Within HSE06 hybrid DFT, TaTiN2 in P321 (at the lattice parameters of TaMoN2) is found to have a theoretical E_g of 0.00 eV.
Within DFT (PBEsol), Si2Ge3 in R3m is found to have an E_form of 0.02 eV atom⁻¹.
Within r²SCAN+D3(BJ), CsRbSe2 in Pmc2_1 (remark: doubtful: it includes the strain energy of another functional's geometry) is found to have an E_form of -1.14 eV atom⁻¹.
Measurements on unstrained Ca2SiO4 (β (larnite), P21/c) find a refractive index of 1.715 (at 589 nm). Within HSE06+BSE, K2NiF4-type calcium orthosilicate ([001]–[100] shear strain: +3%) is found to have a refractive index at 589 nm including excitonic effects of 1.966.
GeSi3 in P-4m2 ([100]–[001] shear strain: +4.5%) was studied in HSE06 hybrid DFT, where its theoretical E_g equals 0.66 eV.
Within DFT-LDA, InGaAlAs3 in Cc is found to have a theoretical E_g of 0.61 eV.
MgNi3Ag2 in P-3m1 was studied in EAM (force field) (remark: without LO-TO splitting), where its top zone-centre optical mode equals 347 1/cm.
Within r2SCAN meta-GGA, RhPdO2 in R-3m is found to have a V/N of 12.0 Å3/atom.
Within DFT (PBEsol), RaAuTeF in P4/nmm (remark: without LO-TO splitting) is found to have a top zone-centre optical mode of 220 1/cm.
Within DFT-LDA, LaIn4AgS8 in R3m (remark: doubtful: it includes the strain energy of another functional's geometry) is found to have an E_form of -0.83 eV atom⁻¹.
As measured, CaF2 (Fm-3m) has a volume of 13.58 Å³/atom (diffraction). CaF2 in Fm-3m was studied in r2SCAN meta-GGA, where its V/N equals 13.5 Å3/atom.
YScInAl in P4mm was studied in DFT (PBEsol) (remark: without LO-TO splitting), where its top zone-centre optical mode equals 243 1/cm.
As measured, MgCO3 (R-3c) has a shear modulus of 68 GPa (magnesite), a Young's modulus of 169.7 GPa (magnesite), a C11 of 262 GPa (Brillouin scattering), a C12 of 82.9 GPa (Brillouin spectroscopy) and a C13 of 61 GPa (Brillouin scattering). magnesite (magnesium carbonate) in R-3c was studied in r2SCAN meta-GGA, where its G_Hill equals 73.73 GPa, its isotropic Young's modulus in the Voigt–Reuss–Hill (VRH) scheme equals 183.7 GPa, its elastic constant C11 equals 276.2 GPa, its elastic constant C12 equals 78.27 GPa and its elastic constant C13 equals 62.46 GPa.
scheelite-type barium tungsten oxide was studied in GW (G0W0@r²SCAN), where its theoretical E_g equals 7.21 eV.
Within DFT (PBEsol), Al5P4As in Imm2 is found to have a bulk elastic modulus of 84 GPa.
downeyite (selenious anhydride) ([110]–[001] shear strain: +0.75%) was studied in SevenNet-0+D3(BJ) (machine-learned potential), where its frequency of the lowest Γ-point optical mode (negative values denote imaginary frequencies) equals 30.00 1/cm.
Within r2SCAN meta-GGA, BeCdSeTe in Pmm2 is found to have a calculated density of 5.355 g/cm3, an avg. NN distance r_NN of 2.446 Å, a mean interatomic distance between beryllium and its 4 nearest neighbouring atoms of 2.401 Å and a mean interatomic distance between cadmium and its 4 nearest neighbouring atoms of 2.716 Å.
AuCu4Sb in F-43m was studied in HSE06 hybrid DFT, where its bulk elastic modulus equals 113 GPa.
Within r2SCAN meta-GGA, Mg2Pd3Sn in P-3m1 is found to have a resistivity ρ at 300 K of 8.5 micro-ohm cm.
Within r²SCAN+D3(BJ), MgNbVO2F8 in Cm (under uniaxial strain of +2.4% in the [100] direction) is found to have a V/N of 14.9 Å3/atom.
Cs4I3F in Pm-3m was studied in PBE0 (remark: doubtful: it includes the strain energy of another functional's geometry), where its ΔE_mix vs. Fm-3m CsF and Fm-3m CsI equals 126.6 meV per atom.
Within HSE06 hybrid DFT, Au2Cu2SnSb in I4mm (biaxial ε_∥ = -1%, (001) plane) is found to have a V/N of 18.4 Å3/atom.
Ti3Cu2 in I4/mmm (at a pressure of 2 GPa) was studied in PET-OMAD-S (machine-learned potential), where its V/N equals 14.2 Å3/atom.
Within vdW-DF-cx, TaRhPt in P6_3/mmc is found to have a DOS within ~0.2 eV of E_F of 0.490 states/eV per atom.